Ce [Cmcm, #63] / DFT (PBEsol) / mean atomic volume: 24 Å³/atom [expt.: Ce (Fm-3m): volume 34.37 Å³/atom (diffraction)]
Ga3AlB2N6 [Cm, #8] / r2SCAN+D3(BJ) / mean atomic volume: 13 Å³/atom
KPS3 [C2/m, #12] / DFT (PBE) / mean atomic volume: 29 Å³/atom
wurtzite ZnSe [P63mc], started as wurtzite / rSCAN / mean atomic volume: 23 Å³/atom [expt.: volume 22.39 Å³/atom (diffraction)]
3R-CuRhO2 / PET-MAD-S 1.6 (machine-learned potential) / mean atomic volume: 12 Å³/atom [expt.: volume 11.71 Å³/atom (diffraction)]
B2 NiAl [Pm-3m, #221] / EAM (force field) / mean atomic volume: 13 Å³/atom [expt.: volume 11.96 Å³/atom (diffraction)]
Pb2ZrSnO6 [I4mm, #107], +0.5% equibiaxial strain in (001) / MACE-MPA-0 (machine-learned potential) / mean atomic volume: 15 Å³/atom
ZrNbC2 [R-3m, #166], uniaxially strained by +1.5% along [0001] / DFT (PBE) / mean atomic volume: 12 Å³/atom
Hf4Co7Ge6 [Im-3m], +0.75% biaxial strain in the (110) plane / PET-OMat-S (machine-learned potential) / mean atomic volume: 14 Å³/atom
HgZn5Se6 [Pm], -1% biaxial strain in the (001) plane / DFT (PBEsol) / mean atomic volume: 23 Å³/atom
LiCrAsI [P3m1] / PBEsol+U / mean atomic volume: 22 Å³/atom
InGaO3 II, +2% equibiaxial strain in (0001) / PET-OMAD-S (machine-learned potential) / mean atomic volume: 12 Å³/atom [expt.: unstrained InGaO3 (P63/mmc): volume 11.42 Å³/atom (diffraction)]
hexagonal FeTe [P63/mmc], -1% uniaxial strain along [0001] / DFT (PBEsol) / mean atomic volume: 17 Å³/atom [expt.: unstrained FeTe (P63/mmc): volume 17.67 Å³/atom (diffraction)]
SiGe5Sb8 [Pm, #6] / DFT (LDA) / mean atomic volume: 29 Å³/atom
antiperovskite Mn3GaC [Pm-3m], spins ferromagnetic / DFT (PBEsol) / mean atomic volume: 11 Å³/atom [expt.: Mn3GaC (Pm-3m): volume 11.83 Å³/atom (diffraction)]
L12 YIn3 / DFT (PBE) / mean atomic volume: 25 Å³/atom [expt.: volume 24.33 Å³/atom (diffraction)]
SnC [P63mc, #186] / DFT (r2SCAN) / mean atomic volume: 16 Å³/atom
In2GaAlN4 [P3m1, #156], +0.5% equibiaxial strain in (0001) / DFT (PBEsol) / mean atomic volume: 13 Å³/atom
Bi3Sb5 [R3m, #160] / PET-OMAD-S (machine-learned potential) / mean atomic volume: 32 Å³/atom
NaInGeS4 [P63] / DFT (PBE) / mean atomic volume: 31 Å³/atom
DyZnPO [R-3m, #166] / DFT (PBEsol) / mean atomic volume: 16 Å³/atom
InGa5S6 [Cm, #8] / PBE+D3(BJ) / mean atomic volume: 22 Å³/atom
ZrMoTe4 [P-6m2, #187] / rev-vdW-DF2 / mean atomic volume: 28 Å³/atom
C3Si [P-4m2, #115] / DFT (PBEsol) / mean atomic volume: 8 Å³/atom
BiCoO3 [Pnma] / PBE+U / mean atomic volume: 12 Å³/atom
W3ReS4Te4 [Pm] / r2SCAN+D3(BJ) / mean atomic volume: 22 Å³/atom
Mo2S2TeSe [P3m1, #156], uniaxially strained by +0.5% along [11-20] / rev-vdW-DF2 / mean atomic volume: 20 Å³/atom
ScBN2 [P-3m1, #164] / PET-OMat-S (machine-learned potential) / mean atomic volume: 9 Å³/atom
CdBeSSe [R3m, #160] / PET-OMat-S (machine-learned potential) / mean atomic volume: 22 Å³/atom
GeTi3O8 [Pmmm, #47] / PW91 / mean atomic volume: 11 Å³/atom
B1 ScSe, uniaxially strained by +0.8% along [111] / MACE-MPA-0 (machine-learned potential) / mean atomic volume: 20 Å³/atom [expt.: unstrained ScSe (Fm-3m): volume 20.09 Å³/atom (diffraction)]
layered hexagonal AlN [P63/mmc, #194] / SevenNet-l3i5 (machine-learned potential) / mean atomic volume: 10 Å³/atom [expt.: AlN (P63mc): volume 10.43 Å³/atom (diffraction)]